We ran MACE-MPA-0 (machine-learned potential) on a neutral zinc antisite on the rhodium site in ScRhZn4 (F-43m, no. 216) (24 atoms per supercell, pure elements as reference) and found that its formation enthalpy is 1.98 eV. When a neutral palladium vacancy (11-fold site) in Pd3Ni3Ag2Sn4 (P2/m, no. 10) (24 atoms per supercell, pure elements as reference) is calculated with r2SCAN+SOC (remark: doubtful: it includes the strain energy of another functional's geometry), the formation enthalpy is 0.53 eV. When zirconium replacing strontium in SrCaGe (P31m, no. 157) (site fraction 1/9) is calculated with PBEsol, the net μ_spin per cell is 1.926 μB and the maximum local spin moment is 0.644 μB. When a neutral gold vacancy (site 2 of 2) in Mg2Sc2Au2AgZn (P-4m2, no. 115) (32 atoms per supercell, pure elements as reference) is calculated with PET-MAD-S 1.6 (machine-learned potential), the formation enthalpy is 2.09 eV. When Ni15Sn4Sb (P4/mmm, no. 123) is calculated with HSE06 (remark: doubtful: the average over energy may be far from the value at the Fermi level itself, and can even change the other way), the average DOS within approximately ±0.4 eV of the Fermi level is 0.302 states/eV per atom. When Cd4MgZnS6 (P1) is calculated with r²SCAN, the reciprocal of the direction-averaged inverse hole effective mass is 0.426 m0 and the enthalpy of mixing ΔH_mix from the Cc end members Cd2MgS3 and Cd2ZnS3 is 1.698 meV per atom. When a 2D sheet of 14H-PbI2 (P3m1, no. 156) (layer count 3) is calculated with rVV10, the calculated minimum direct band gap is 2.135 eV. Experiment gives PbI2 (R-3m) a band gap of 2.98 eV (film, 1 layer, scanning tunnelling spectroscopy). We ran r²SCAN on the ReSeTe (110) surface (F-43m, no. 216) (d_slab = 9.0 Å) and found that its γ_surf is 1.09 J m⁻². We ran EV93 on aluminum replacing nickel in Mn5Ni (P-62m, no. 189) (with 16.7% aluminum) and found that its average DOS within approximately ±0.4 eV of the Fermi level is 1.244 states/eV per atom. When a neutral Te vacancy (site 1 of 3) in a sheet of WMoSeTe3 (36-atom cell) is calculated with HSE06, the calculated width of the largest electronic gap close to E_F is 1.411 eV and the calculated E_LUMO − E_HOMO is 1.411 eV. When sodium replacing chromium in cubic CrN (site fraction 1/16) is calculated with PBEsol (remark: not the ground state), the a-axis lattice constant is 4.068 angstrom, the average distance from the dopant site to its 6 nearest neighbors is 2.131 angstrom and the relative change in mean atomic volume is 0.746 %. We ran PBEsol on a neutral palladium self-interstitial in YAgPd6O8 (Pm-3, no. 200) (32 atoms per supercell, pure elements as reference) and found that its formation enthalpy is 3.30 eV. When Zr3Ti3Sn2Si (P-62m, no. 189) is calculated with r²SCAN, the E_form is -0.69 eV atom⁻¹. When germanium replacing silicon (next to 8 Nb and 2 Si) in TaNb4Si3 (C2/c, no. 15) (site fraction 1/12) is calculated with r²SCAN, the substitutional energy is 0.63 eV. When a neutral palladium vacancy in Ti2Pt2Pd (P4/mbm, no. 127) (30 atoms per supercell, pure elements as reference) is calculated with PET-OMat-S (machine-learned potential), the formation enthalpy is 1.92 eV. When aluminum replacing mercury in MnHgTe2 (R-3m, no. 166) (site fraction 1/7) is calculated with SOGGA (remark: doubtful: it includes the strain energy of another functional's geometry), the substitutional energy is 0.76 eV. When the (110) surface of AuAgSb (F-43m) (4.5 Å film) is calculated with PBEsol, the γ_surf is 0.73 J m⁻². When gold replacing gallium in cubic spinel ZnGa2O4 (with 12.5% gold) is calculated with LDA (remark: doubtful: the moment doesn't fit the electron count, so bands are partly filled on this k-mesh), the net μ_spin per cell is 1.333 μB and the maximum local spin moment is 0.557 μB. We ran PBEsol on palladium replacing silicon in Fe2Si (P-3m1, no. 164) (site fraction 1/12) and found that its substitutional energy is 2.49 eV. We ran r²SCAN on the NiAgCu5 (11-20) surface (R3m, no. 160) (d_slab = 3.9 Å) and found that its γ_surf is 1.62 J m⁻². We ran HSE06 on Sn substituting for Bi in a sheet of NiBi2F8 (1 in 6) (remark: not the ground state) and found that its calculated width of the largest electronic gap close to E_F is 2.160 eV, its calculated E_LUMO − E_HOMO is 1.876 eV, its net μ_spin per cell is 7 μB and its maximum local spin moment is 1.796 μB. When a neutral fluorine self-interstitial in Cs3IrF6 (C2/m, no. 12) (30-atom supercell) is calculated with HSE03, the calculated width of the largest electronic gap close to E_F is 2.505 eV, the calculated E_LUMO − E_HOMO is 0.345 eV and the net μ_spin per cell is 1 μB. We ran HISS+SOC on the BaSn2O3 (110) surface (C2/c, no. 15) (d_slab = 10.0 Å) and found that its electron affinity (EA) is 2.54 eV. When a neutral antimony vacancy (site 4 of 4) in InAlAsSb (Cm, no. 8) (32 atoms per supercell, pure elements as reference) is calculated with rSCAN (remark: doubtful: it includes the strain energy of another functional's geometry), the formation enthalpy is 2.47 eV.